Computed values

formula, space group, system, method, result, measured
HfSiO₄, "R3̄m, no. 166", +0.75% biaxial strain in the (0001) plane, PET-MAD-S 1.6 (machine-learned potential), V/N 23.0 A^3/atom, unstrained HfSiO4 (I41/amd): volume 10.73 Å³/atom (diffraction)
WTi₂VO₈, "Cmm2, no. 35", -, DFT (PBEsol), ΔHf -2.69 eV atom⁻¹, -